{"formula": "ScGeBiTe4", "case": "nanosheet, +3% biaxial strain in its plane", "xc": "evGW0@r2SCAN", "theoretical band gap [eV]": 1.3}
{"formula": "Ni2PtMnW2", "sg": "P4mm, no. 99", "case": "+0.8% biaxial strain in the (100) plane", "xc": "DFT-PBEsol", "volume [Å³/atom]": 13}
{"formula": "C4H10N12O8", "sg": "C2/c, no. 15", "case": "at 6 GPa", "xc": "r2SCAN+D4", "theoretical band gap [eV]": 3.2}
{"formula": "AlRh2Ta", "sg": "P4/mmm, no. 123", "case": "-2% uniaxial strain along [110]", "xc": "DFT-PBEsol", "density of states within about 0.2 eV of the Fermi level [states/eV per atom]": 0.490, "mean Fermi velocity [10⁵ m/s]": 6.086, "energy relative to the unstrained cell [meV/atom]": 4.250, "uniaxial stress, positive in tension [GPa]": -4.806}
{"formula": "MnNb3O6", "sg": "P6_322, no. 182", "xc": "MACE-MPA-0 (machine-learned potential)", "volume [Å³/atom]": 13, "measured": "MnNb3O6 (Immm): volume = 11.77 Å³/atom (298 K, diffraction)"}
{"formula": "In4La3Ge2", "sg": "C2/m, no. 12", "xc": "DFT (r2SCAN)", "lattice constant a [Å]": 12.26, "lattice constant b [Å]": 4.539, "lattice constant c [Å]": 9.156, "density [g/cm³]": 6.756, "mean distance to the nearest neighbour [Å]": 2.876, "β of the conventional cell [°]": 99.77}
{"formula": "ordered Ta0.375Nb0.625", "sg": "R32, no. 155", "xc": "MACE-MPA-0 (machine-learned potential)", "energy of formation [eV/atom]": 0.1}
{"formula": "NiPt2Mg", "sg": "P4/mmm, no. 123", "case": "spins ferromagnetic", "xc": "DFT (r2SCAN)", "elastic constant C13 [GPa]": 151.4, "elastic constant C33 [GPa]": 223.3, "elastic constant C44 [GPa]": 107.1, "largest spin moment on one atom [μB]": 0.882, "Poisson's ratio (Hill average)": 0.306, "longitudinal speed of sound in a polycrystal [km/s]": 4.565}
{"formula": "NiCoVSi3", "sg": "R3m, no. 160", "case": "+1.5% uniaxial strain along [1-100]", "xc": "DFT-PBEsol", "refractive index at 193 nm": 1.668, "extinction coefficient at 193 nm": 2.681}
{"formula": "Ir6NbTi5", "sg": "Immm, no. 71", "xc": "vdW-DF3-opt1", "theoretical band gap [eV]": 0.0}
{"formula": "ordered CoIn0.125Ga0.125Al0.75", "sg": "Fmmm, no. 69", "xc": "DFT-PBEsol", "volume [Å³/atom]": 12}
{"formula": "C4HN5", "sg": "P2_1/c, no. 14", "case": "+0.5% uniaxial strain along [100]", "xc": "r2SCAN+D3(BJ)-ATM", "theoretical smallest direct gap [eV]": 4.259}
{"formula": "GeSi2", "sg": "P6_222, no. 180", "xc": "DFT (r2SCAN)", "density [g/cm³]": 4.397, "mean distance to the nearest neighbour [Å]": 2.685, "lattice constant a [Å]": 4.904, "lattice constant c [Å]": 7.008, "mean distance from the Ge site to its 10 nearest neighbours [Å]": 2.802}
{"formula": "PbSn2MgTe4", "sg": "P2/m, no. 10", "xc": "PET-MAD-S 1.6 (machine-learned potential)", "bulk modulus [GPa]": 41}
{"formula": "SRO (SrRuO3)", "sg": "P2_1/m, no. 11", "xc": "DFT-PBEsol", "energy of formation [eV/atom]": -1.8}
{"formula": "Li2Al2SeTe3", "sg": "C2", "xc": "SevenNet-0 (machine-learned potential)", "bulk modulus [GPa]": 27}